| compound | space group | system | theory | remark | result | observed |
|---|---|---|---|---|---|---|
| BSb | P63/mmc | - | rev-vdW-DF2 | - | ΔEf 0.9 eV atom⁻¹ | - |
| BiLiO2 | R-3m | - | DFT-PBE | - | hole eff. mass (directional harmonic avg.) 1.160 m0 | - |
| Cd4S3Se | P-43m | -1% uniaxial strain along [110] | DFT-PBE | - | theoretical density 4.822 g cm⁻³; average nearest-neighbor distance ⟨dNN⟩ 2.584 Å; shortest bond length from Cd to its first coordination sphere 2.574 Å; longest Cd–neighbour distance in the first coordination sphere 2.658 Å; mean lateral strain ε_lat 0.345 % | - |
| HfNbO6Sr2 | P4/mmm | on the lattice of Ba2HfNbO6 | DFT-PBEsol | - | Fermi-level density of states 0.246 states/eV per atom; Hill-averaged shear modulus GH 83.47 GPa; Young's modulus E in the Hill approximation 211.4 GPa; elastic stiffness constant C11 317.6 GPa; elastic stiffness constant C12 65.53 GPa; elastic stiffness constant C13 71.47 GPa | - |
| PtSeTe | - | two-dimensional crystal, -0.5% biaxial strain in its plane | PBE+D3(BJ) | - | mean density of states in a window of roughly ±0.2 eV centred on EF 0.307 states/eV per atom; E_strain 0.591 meV/atom; average in-plane stress (tensile positive) -1.285 N/m | - |
| Ta5VC6 | Pmmm | - | PET-MAD-S 1.6 (machine-learned potential) | - | minimum optical phonon frequency ω_min at the Γ point (imaginary modes negative) 65.99 cm⁻¹ | - |
| Au5Sb | R32 | - | DFT-PBEsol | - | minimum optical phonon frequency ω_min at the Γ point (imaginary modes negative) 31.61 cm⁻¹ | - |
| SrMgCl4 | P4/mmm | - | DFT-PBEsol | - | me* 0.40 m0 | - |
| W2MoSi6 | C2/m | -0.75% biaxial strain in the (001) plane | PET-MAD-S 1.6 (machine-learned potential) | - | E_strain 2.101 meV/atom; ⟨σ∥⟩ (tension positive) -3.514 GPa | - |
| carbon | R-3m | - | GFN1-xTB (tight binding) | without LO-TO splitting | highest optical phonon frequency at Γ 1502 cm⁻¹ | C (diamond, Fd-3m): highest zone-centre phonon 1332 cm⁻¹ (single crystal, T2g, Raman) |
| TaVSe5 | I4mm | at 2 GPa | DFT-PBEsol | - | length of lattice vector a 6.561 Å; lattice constant c 11.23 Å; theoretical density 4.304 g cm⁻³; average nearest-neighbor distance ⟨dNN⟩ 2.301 Å; shortest bond length from Ta to its first coordination sphere 2.330 Å; longest Ta–neighbour distance in the first coordination sphere 2.432 Å | - |
| AuCu3-type In3Sc | - | -1% biaxial strain in the (111) plane | DFT (r2SCAN) | - | volume per atom 22 Å³/atom | unstrained In3Sc (Pm-3m): volume 22.18 Å³/atom (diffraction) |
| ordered ReS1.25Se0.75 | Pm | - | PBE+D3(BJ) | - | volume per atom 18 Å³/atom | - |
| WS2 | - | sheet, +0.75% biaxial strain in its plane | hybrid DFT (HSE06) | - | EA 3.7 eV | - |
| Sn2SSe | R-3m | - | DFT-PBE | - | volume per atom 27 Å³/atom | - |
| Re3S6TaTe2 | P-6m2 | - | DFT (LDA) | - | mean density of states in a window of roughly ±0.4 eV centred on EF 0.665 states/eV per atom; largest atomic spin magnetic moment 0.000 Bohr magnetons | - |
| CaF2-type nickel disilicide | - | -1.5% uniaxial strain along [001] | DFT-PBE | - | volume per atom 14 Å³/atom | unstrained NiSi2 (Fm-3m): volume 13.17 Å³/atom (diffraction) |
| Li2CdZnP2 | R3m | -1.5% uniaxial strain along [1-100] | PET-OMat-S (machine-learned potential) | - | volume per atom 17 Å³/atom | - |
| silver | - | - | LDA+SOC | - | mean density of states in a window of roughly ±0.2 eV centred on EF 0.272 states/eV per atom; mean magnitude of the group velocity on the Fermi surface 14.07 10⁵ m/s | - |
| Ag2CSr2Te | P-6m2 | - | PET-OMat-S (machine-learned potential) | - | volume per atom 26 Å³/atom | - |
| ordered AlSe0.5S0.5 | - | two-dimensional crystal | DFT-PBEsol | - | ΔEf -0.7 eV atom⁻¹ | - |
| CoFeNiPt | Pmmm | - | DFT-PBEsol | - | theoretical density 12.84 g cm⁻³; average nearest-neighbor distance ⟨dNN⟩ 2.543 Å; length of lattice vector a 3.585 Å; b lattice parameter 3.607 Å; lattice constant c 3.686 Å; Pt-site bond length averaged over the 12 nearest neighbours 2.564 Å | - |
| B2FeNi | Amm2 | -2% uniaxial strain along [010] | vdW-DF-C09 | - | mean density of states in a window of roughly ±0.2 eV centred on EF 0.462 states/eV per atom; mean magnitude of the group velocity on the Fermi surface 2.775 10⁵ m/s; spin polarization near EF 5.13 %; largest atomic spin magnetic moment 0.704 Bohr magnetons | - |
| ordered Sn0.5Ge0.5 | Pmma | +1.5% shear strain between [100] and [010] | PBE+D3(BJ) | without LO-TO splitting | highest optical phonon frequency at Γ 225 cm⁻¹ | - |